First-principles data

With DFT-r2SCAN, we obtain for MgHgSeTe (space group R3m) (remark: doubtful: two programs disagree under PBEsol) a direction-averaged lattice contribution to the thermal conductivity at 300 K of 2.048 W/mK, a phonon thermal conductivity κ_ph in the plane normal to c at 300 K of 2.401 W/mK and an average κ_L at 300 K (isotopically pure) of 2.079 W/mK.
Calculations on AlGaInN3 (space group No. 156) (at 2.5 GPa) with PET-MAD-S 1.6+D3(BJ) (machine-learned potential) yield a direction-averaged lattice contribution to the thermal conductivity at 300 K of 73.97 W/mK, a phonon thermal conductivity κ_ph in the plane normal to c at 300 K of 86.83 W/mK, a κ_L,c(300 K) of 48.24 W/mK and an average κ_L at 300 K (isotopically pure) of 76.24 W/mK.
With DFT-PBEsol, we obtain for ordered Cd0.2Hg0.8Se (space group No. 44) (remark: doubtful) a direction-averaged lattice contribution to the thermal conductivity at 300 K of 0.975 W/mK and an average κ_L at 300 K (isotopically pure) of 0.978 W/mK.
With PET-OMAD-S (machine-learned potential), we obtain for aluminium antimonide (space group No. 216) a direction-averaged lattice contribution to the thermal conductivity at 300 K of 42.66 W/mK and an average κ_L at 300 K (isotopically pure) of 43.59 W/mK. Measurements on it find a thermal conductivity of 0.56 W/(cm K).
With PET-OMat-S (machine-learned potential), we obtain for 8H-carborundum (+0.5% biaxial strain in the (0001) plane) a direction-averaged lattice contribution to the thermal conductivity at 300 K of 288.7 W/mK, a phonon thermal conductivity κ_ph in the plane normal to c at 300 K of 326.0 W/mK, a κ_L,c(300 K) of 214.3 W/mK and an average κ_L at 300 K (isotopically pure) of 322.6 W/mK. Experiment gives unstrained SiC (6H, P63mc) a thermal conductivity of 273 W/(m K) (single crystal, along c, 300 K, semi-insulating). Experiment gives unstrained SiC (hexagonal α, P63mc) a thermal conductivity of 490 W/(m K) (single crystal, in the basal plane, 298 K). Experiment gives unstrained SiC (phase not stated) a thermal conductivity of 4.9 W/(cm K) (300 K).
With PET-OMat-S (machine-learned potential), we obtain for ordered Mg0.5Cd0.25Zn0.25O (space group No. 166) (at 15 GPa) a direction-averaged lattice contribution to the thermal conductivity at 300 K of 11.20 W/mK, a phonon thermal conductivity κ_ph in the plane normal to c at 300 K of 13.00 W/mK, a κ_L,c(300 K) of 7.593 W/mK and an average κ_L at 300 K (isotopically pure) of 11.58 W/mK.
With PET-OMAD-S+D3(BJ) (machine-learned potential), we obtain for 2H-SnS2 (space group P-3m1) (-1% uniaxial strain along [1-100]) a direction-averaged lattice contribution to the thermal conductivity at 300 K of 10.22 W/mK, a phonon thermal conductivity κ_ph in the plane normal to c at 300 K of 13.89 W/mK, a κ_L,c(300 K) of 2.887 W/mK and an average κ_L at 300 K (isotopically pure) of 10.51 W/mK. In experiments on SnS2 (P-3m1), the thermal conductivity is 3.45 W/(m K) (nanostructure, 16 nm, in the basal plane, 295 K, microfabricated thermoelectric measurement platform).
With DFT-r2SCAN, we obtain for InSe (space group Pnnm) a direction-averaged lattice contribution to the thermal conductivity at 300 K of 4.288 W/mK and an average κ_L at 300 K (isotopically pure) of 4.337 W/mK. As measured, InSe (R3m) has a thermal conductivity of 0.76 W/(m K) (along c, 295 K, time-domain thermoreflectance).
With DFT-r2SCAN, we obtain for La4O4TeS (space group No. 65) a direction-averaged lattice contribution to the thermal conductivity at 300 K of 2.753 W/mK and an average κ_L at 300 K (isotopically pure) of 2.760 W/mK.
With DFT-PBEsol, we obtain for wurtzite gallium(III) arsenide (space group No. 186) (-1% biaxial strain in the (11-20) plane) (remark: doubtful: two programs disagree under PBEsol) a direction-averaged lattice contribution to the thermal conductivity at 300 K of 33.34 W/mK, a κ_L,c(300 K) of 33.85 W/mK and an average κ_L at 300 K (isotopically pure) of 33.92 W/mK. Experiment gives unstrained GaAs (zincblende, F-43m) a thermal conductivity of 0.44 W/(cm K) (300 K) and a thermal conductivity of 44 W/(m K) (298 K).
With DFT-PBEsol, we obtain for zinc-blende gallium(III) antimonide a direction-averaged lattice contribution to the thermal conductivity at 300 K of 31.86 W/mK and an average κ_L at 300 K (isotopically pure) of 32.71 W/mK. Experimentally, it has a thermal conductivity of 0.32 W/(cm K) (zincblende, single crystal, 300 K).
Calculations on ordered GaAs0.75P0.25 (space group No. 215) with PET-OMAD-S (machine-learned potential) yield a direction-averaged lattice contribution to the thermal conductivity at 300 K of 27.20 W/mK and an average κ_L at 300 K (isotopically pure) of 27.61 W/mK.
Calculations on ordered Mg0.5Zn0.5O (space group No. 129) (at 1.5 GPa) with DFT-r2SCAN yield a direction-averaged lattice contribution to the thermal conductivity at 300 K of 15.95 W/mK, a phonon thermal conductivity κ_ph in the plane normal to c at 300 K of 17.49 W/mK, a κ_L,c(300 K) of 12.86 W/mK and an average κ_L at 300 K (isotopically pure) of 16.27 W/mK.
Calculations on ordered Mg0.25Zn0.75O (space group No. 166) with PET-OMat-S (machine-learned potential) yield a direction-averaged lattice contribution to the thermal conductivity at 300 K of 4.064 W/mK, a phonon thermal conductivity κ_ph in the plane normal to c at 300 K of 4.635 W/mK, a κ_L,c(300 K) of 2.921 W/mK and an average κ_L at 300 K (isotopically pure) of 4.103 W/mK.
Calculations on Al3PSb2 (space group No. 119) with PET-OMat-S (machine-learned potential) yield a direction-averaged lattice contribution to the thermal conductivity at 300 K of 22.70 W/mK, a phonon thermal conductivity κ_ph in the plane normal to c at 300 K of 25.43 W/mK and an average κ_L at 300 K (isotopically pure) of 23.06 W/mK.
With PET-OMat-S (machine-learned potential), we obtain for K4CdP2 (space group R-3m) a direction-averaged lattice contribution to the thermal conductivity at 300 K of 0.999 W/mK, a phonon thermal conductivity κ_ph in the plane normal to c at 300 K of 1.002 W/mK, a κ_L,c(300 K) of 0.993 W/mK and an average κ_L at 300 K (isotopically pure) of 1.002 W/mK.
With PET-MAD-S 1.6 (machine-learned potential), we obtain for pyrite-type platinum diphosphide a direction-averaged lattice contribution to the thermal conductivity at 300 K of 47.29 W/mK and an average κ_L at 300 K (isotopically pure) of 48.75 W/mK. As measured, PtP2 (Pa-3) has a thermal conductivity of 0.26 W/(cm K) (polycrystal, 300 K, hot-pressed sample).
With DFT-r2SCAN, we obtain for VLa2AsO8 (space group No. 119) a direction-averaged lattice contribution to the thermal conductivity at 300 K of 7.773 W/mK, a phonon thermal conductivity κ_ph in the plane normal to c at 300 K of 6.888 W/mK, a κ_L,c(300 K) of 9.543 W/mK and an average κ_L at 300 K (isotopically pure) of 7.778 W/mK.
With PET-OMat-S (machine-learned potential), we obtain for ordered Ba0.5Ca0.5S (space group No. 166) a direction-averaged lattice contribution to the thermal conductivity at 300 K of 3.594 W/mK, a phonon thermal conductivity κ_ph in the plane normal to c at 300 K of 3.686 W/mK, a κ_L,c(300 K) of 3.409 W/mK and an average κ_L at 300 K (isotopically pure) of 3.628 W/mK.
Calculations on Ga3AsSb2 (space group No. 36) with PET-OMat-S (machine-learned potential) yield a direction-averaged lattice contribution to the thermal conductivity at 300 K of 13.17 W/mK and an average κ_L at 300 K (isotopically pure) of 13.34 W/mK.
With PET-OMat-S (machine-learned potential), we obtain for zinc-blende magnesium telluride (+1.6% uniaxial strain along [001]) a direction-averaged lattice contribution to the thermal conductivity at 300 K of 14.89 W/mK, a phonon thermal conductivity κ_ph in the plane normal to c at 300 K of 14.55 W/mK, a κ_L,c(300 K) of 15.57 W/mK and an average κ_L at 300 K (isotopically pure) of 15.44 W/mK.
With PET-OMat-S (machine-learned potential), we obtain for KScO2 (space group P63/mmc) a direction-averaged lattice contribution to the thermal conductivity at 300 K of 6.830 W/mK, a phonon thermal conductivity κ_ph in the plane normal to c at 300 K of 7.819 W/mK, a κ_L,c(300 K) of 4.853 W/mK and an average κ_L at 300 K (isotopically pure) of 6.867 W/mK.
With PET-MAD-S 1.6 (machine-learned potential), we obtain for pyrite FeS2 (space group Pa-3) a direction-averaged lattice contribution to the thermal conductivity at 300 K of 34.17 W/mK and an average κ_L at 300 K (isotopically pure) of 36.04 W/mK. In the lab, it shows a thermal conductivity of 40 W/(m K) (polycrystal, 300 K).
With PET-MAD-S 1.6 (machine-learned potential), we obtain for ScAlN2 (space group R3m) (+2% uniaxial strain along [0001]) a direction-averaged lattice contribution to the thermal conductivity at 300 K of 76.37 W/mK, a phonon thermal conductivity κ_ph in the plane normal to c at 300 K of 89.29 W/mK, a κ_L,c(300 K) of 50.52 W/mK and an average κ_L at 300 K (isotopically pure) of 76.41 W/mK.
Calculations on Na2Li2HfO4 (space group C2/m) with DFT-r2SCAN yield a direction-averaged lattice contribution to the thermal conductivity at 300 K of 9.278 W/mK and an average κ_L at 300 K (isotopically pure) of 9.324 W/mK.
With DFT-r2SCAN, we obtain for Al5GaP6 (space group No. 115) (at 1 GPa) a direction-averaged lattice contribution to the thermal conductivity at 300 K of 53.13 W/mK, a phonon thermal conductivity κ_ph in the plane normal to c at 300 K of 61.59 W/mK, a κ_L,c(300 K) of 36.21 W/mK and an average κ_L at 300 K (isotopically pure) of 53.82 W/mK.
With PET-MAD-S 1.6+D3(BJ) (machine-learned potential), we obtain for WSTe (space group No. 160) (at 1 GPa) a direction-averaged lattice contribution to the thermal conductivity at 300 K of 21.80 W/mK, a phonon thermal conductivity κ_ph in the plane normal to c at 300 K of 31.42 W/mK, a κ_L,c(300 K) of 2.567 W/mK and an average κ_L at 300 K (isotopically pure) of 22.93 W/mK.
With DFT-r2SCAN, we obtain for ordered Mg0.5Hg0.5Se (space group No. 160) (remark: doubtful) a direction-averaged lattice contribution to the thermal conductivity at 300 K of 2.069 W/mK, a κ_L,c(300 K) of 1.318 W/mK and an average κ_L at 300 K (isotopically pure) of 2.101 W/mK.
With PET-MAD-S 1.6 (machine-learned potential), we obtain for InAlN2 (space group P3m1) (+1% uniaxial strain along [0001]) a direction-averaged lattice contribution to the thermal conductivity at 300 K of 98.17 W/mK, a phonon thermal conductivity κ_ph in the plane normal to c at 300 K of 106.8 W/mK, a κ_L,c(300 K) of 81.01 W/mK and an average κ_L at 300 K (isotopically pure) of 99.21 W/mK.
Calculations on kesterite-type copper zinc tin selenide with PET-OMat-S (machine-learned potential) yield a direction-averaged lattice contribution to the thermal conductivity at 300 K of 5.449 W/mK, a phonon thermal conductivity κ_ph in the plane normal to c at 300 K of 5.361 W/mK, a κ_L,c(300 K) of 5.625 W/mK and an average κ_L at 300 K (isotopically pure) of 5.502 W/mK. When it is measured, the thermal conductivity is 3.2 W/(m K).
With PET-OMAD-S (machine-learned potential), we obtain for KMgP (space group P4/nmm) a direction-averaged lattice contribution to the thermal conductivity at 300 K of 3.332 W/mK, a phonon thermal conductivity κ_ph in the plane normal to c at 300 K of 4.211 W/mK, a κ_L,c(300 K) of 1.575 W/mK and an average κ_L at 300 K (isotopically pure) of 3.380 W/mK.
Calculations on tungsten sulfide selenide (space group No. 164) (4 + 4 superlattice) with rVV10 yield a direction-averaged lattice contribution to the thermal conductivity at 300 K of 52.85 W/mK, a phonon thermal conductivity κ_ph in the plane normal to c at 300 K of 78.58 W/mK and an average κ_L at 300 K (isotopically pure) of 63.47 W/mK.